ZrPtS2Se2 in P-3m1; HSE12; theoretical min. direct gap 1.631 eV
Sr4GeS5 in I4; hybrid DFT (HSE06); theoretical min. direct gap 3.534 eV
MgCd₂Te₃ in P3m1, no. 156; TPSSh; theoretical min. direct gap 1.816 eV
Ga₃Al₂P₂Sb₃ in R3m, no. 160; DFT (r2SCAN); theoretical min. direct gap 0.517 eV
Ga2B4As3Sb3 in P3m1, -1% biaxial strain in the (0001) plane; hybrid DFT (HSE06); theoretical min. direct gap 1.012 eV; energy relative to the unstrained structure 2.787 meV atom⁻¹; average of the two in-plane principal stresses (tension taken as positive) -2.426 GPa
Te2Se in P63mc, at 6 GPa; BEEF-vdW; theoretical min. direct gap 0.385 eV
Rb₂Na₂SeTe in P4mm, no. 99; TASK; theoretical min. direct gap 4.486 eV
GeS2 in P3121, +1.5% biaxial strain in the (0001) plane, other dimensions held; DFT (PBEsol); theoretical min. direct gap 1.801 eV
La₂TlO₄F in C2/m, no. 12; mTASK; theoretical min. direct gap 2.602 eV
LiSiNO in Pmmn, on the lattice of LiTiNO; RS-DDH; theoretical min. direct gap 4.870 eV
hexagonal CsMgCl3 in P63/mmc; DFT (PBEsol); theoretical min. direct gap 5.224 eV; vs lab value: band gap = 8.5 eV
Sn₂GeSiO₈ in Cmm2, no. 35; HISS; theoretical min. direct gap 4.696 eV